hybrid DFT (HSE06) run on LaLuSe₃ (space group Pnma, no. 62) finished: calculated min. direct gap = 2.935 eV
HSE06+D3(BJ) run on C₈H₆Br₄ (space group P1̄, no. 2) finished: calculated min. direct gap = 4.085 eV
hybrid DFT (HSE06) run on Y2ScInN4 (space group I-4m2) finished: calculated min. direct gap = 1.880 eV, median optical transition energy E_med = 6.074 eV
hybrid DFT (HSE06) run on CuSiAsS (space group R3m, no. 160) finished: calculated min. direct gap = 1.313 eV
hybrid DFT (HSE06) run on InO (indium(II) oxide) (space group Immm, no. 71) finished: calculated min. direct gap = 1.609 eV, VRH shear modulus G = 28.79 GPa, Young's modulus (Voigt–Reuss–Hill average) = 78.75 GPa, Poisson's ratio (Hill) = 0.367, isotropic aggregate V_P = 4.800 km/s, shear sound speed (polycrystalline) = 2.197 km/s
DD-RSH-CAM run on cubic monocalcium silicate perovskite, -4.5% uniaxial strain parallel to [001] finished: calculated min. direct gap = 8.713 eV
DD-RSH-CAM run on beta-lead monoxide, +1% uniaxial strain parallel to [010] finished: calculated min. direct gap = 3.595 eV, median optical transition energy E_med = 6.378 eV [expt.: unstrained PbO (P4/nmm): smallest direct gap 2.84 eV (300 K, optical absorption)]
DD-RSH-CAM run on PbH₃BrClF (space group Pnma, no. 62), external pressure of 1 GPa finished: calculated min. direct gap = 5.710 eV
DD-r2SCANH run on C6H4F4Br2N2 (space group P-1) finished: calculated min. direct gap = 7.180 eV
hybrid DFT (HSE06) run on Sr₃Sc₄O₉ (space group R3, no. 146) finished: calculated min. direct gap = 5.443 eV
HSEsol run on ZrSi₅N₈ (space group F4̄3m, no. 216) finished: calculated min. direct gap = 4.664 eV
hybrid DFT (HSE06) run on IrAuS₄ (space group P2/m, no. 10) finished: calculated min. direct gap = 1.583 eV
hybrid DFT (HSE06) run on Sr₂CaMgCl₈ (space group Cmmm, no. 65) finished: calculated min. direct gap = 6.189 eV
HSE06@PBE run on alpha-cristobalite silicon dioxide finished: calculated min. direct gap = 7.530 eV [expt.: SiO2 (P42/mnm): optical gap 8.75 eV (single crystal, 290 K, optical absorption threshold)]
WC run on SiC2N4 (space group Pn-3m) finished: calculated min. direct gap = 4.033 eV
DSH run on AsN₉ (space group R3̄, no. 148), with the lattice vectors of SbN₉ finished: calculated min. direct gap = 6.081 eV
DD-r2SCANH run on GeF₄ (germanium(IV) fluoride) (space group I4̄3m, no. 217), external pressure of 2 GPa finished: calculated min. direct gap = 12.37 eV, median optical transition energy E_med = 21.16 eV
DD-RSH-CAM run on PF₃ (trifluorophosphine) (space group Ama2, no. 40) finished: calculated min. direct gap = 11.21 eV, median optical transition energy E_med = 18.13 eV
hybrid DFT (HSE06) run on PdSnS₂Te (space group C2/m, no. 12) finished: calculated min. direct gap = 1.853 eV
GLLB-SC run on BaS (space group Pm-3m), at 6 GPa finished: calculated min. direct gap = 3.132 eV [expt.: BaS (phase not stated) at ambient pressure: smallest direct gap 3.94 eV (2 K, at X)]
HSE06@PBE run on KLaZrSnO₆ (space group I4̄, no. 82), -2% isotropic strain within the (110) plane finished: calculated min. direct gap = 6.332 eV
LAK run on TaVO5 (space group Pmc21), +4.5% biaxial strain in the (001) plane, other dimensions held finished: calculated min. direct gap = 1.949 eV
hybrid DFT (HSE06) run on TlAlPAs (space group Pmm2, no. 25) finished: calculated min. direct gap = 0.688 eV
DFT (LDA) run on BiOF (bismuth oxide fluoride) (space group R3̄m, no. 166) finished: calculated min. direct gap = 3.125 eV [expt.: BiOF (P4/nmm): band gap 3.4 eV]
B3LYP run on Be2Mg3Se2Te3 (space group R3m) finished: calculated min. direct gap = 2.751 eV
rev-vdW-DF2 run on ZrPt2SSe5 (space group Cm) finished: calculated min. direct gap = 0.669 eV
HSE06+D3(BJ) run on GaAlTe3 (space group Cmc21) finished: calculated min. direct gap = 1.473 eV, median optical transition energy E_med = 4.635 eV
M06-HF run on Ag₂AlGaSSe₃ (space group P1, no. 1) finished: calculated min. direct gap = 7.280 eV
hybrid DFT (HSE06) run on B₂PSb (space group R3m, no. 160) finished: calculated min. direct gap = 1.766 eV
hybrid DFT (HSE06) run on K₂LiMoO₃F₃ (space group R3, no. 146) finished: calculated min. direct gap = 5.684 eV
hybrid DFT (HSE06) run on K₃AlF₆ (tripotassium hexafluoroaluminate) (space group R3̄, no. 148) finished: calculated min. direct gap = 8.801 eV, ΔE relative to Fm3̄m = -13.53 meV per atom
DFT (LDA) run on C₁₀H₈N₂S₂ (space group P2₁/c, no. 14) finished: calculated min. direct gap = 3.003 eV